CaPdTe [P6̄m2]; PET-MAD-S 1.6 (machine-learned potential); shear modulus (Hill average) 27.33 GPa; Young's modulus (Hill average) 72.06 GPa; elastic constant C11 143.0 GPa; elastic constant C12 87.30 GPa; elastic constant C13 21.31 GPa; elastic constant C33 91.37 GPa
BaPdPt₂O₆ [Cmmm]; DFT-PBEsol; volume 13 Å³/atom
Sn2CSi [P-6m2]; r2SCAN+SOC; formation energy 0.7 eV/atom
B1 yttrium nitride, under biaxial strain of +1.5% in the (001) plane, other dimensions fixed; DFT-HSE06 (remark: without LO-TO splitting); highest zone-center phonon frequency 220 cm-1
V2CuAl [P4/mmm]; DFT-HSE06 (remark: without LO-TO splitting); highest zone-center phonon frequency 369 cm-1
In₂Al₄N₃As₃ [P3m1], using the In₂Al₄N₃P₃ cell parameters; DFT-PBEsol (remark: without LO-TO splitting); highest zone-center phonon frequency 716 cm-1
AsSBr [P1̄]; DFT (LDA) (remark: doubtful: the cell is unstable against strain in DFT); bulk modulus 35 GPa
AlB3N4 [P-43m], -1% uniaxial strain along [110]; DD-RSH-CAM; computed band gap 5.7 eV
AuCd2AlSe4 [I-42m], on the lattice of AgCd2AlSe4; MN15; computed band gap 2.5 eV
Gd₃RbTl₂S₆ [C2/m]; PBEsol+U+SOC; largest spin moment on one atom 6.828 μB; largest orbital moment on one atom, in size 0.007 μB
α-Si3N4 [P31c]; DFT-HSE06; computed band gap 6.1 eV; vs measured: optical gap = 5.6 eV (powder, diffuse reflectance edge)
alpha-quartz silica, [0001] axis strained by +1.5%, remaining dimensions unchanged; DFT-r2SCAN; mean distance to the nearest neighbour 1.613 Å; shortest distance from Si to its first shell of neighbours 1.613 Å; longest distance from Si to its first shell of neighbours 1.617 Å